DFT results

Zn5Cd2CaO8 [P3m1, No. 156], indium dopant on a cadmium site (site 1 of 2), x_In = 25% by GGA-PBEsol -> unit-cell edge length a 3.365 Å, length of lattice vector c 21.96 Å, average bond length at the dopant site (4 nearest neighbors) 2.151 Å, relative change in mean atomic volume 0.390 %
cubic ZrBaO3 [Pm-3m, No. 221] by DFT-LDA -> unit-cell edge length a 4.153 Å; vs measured: a = 4.18 Å (cubic perovskite, single crystal XRD)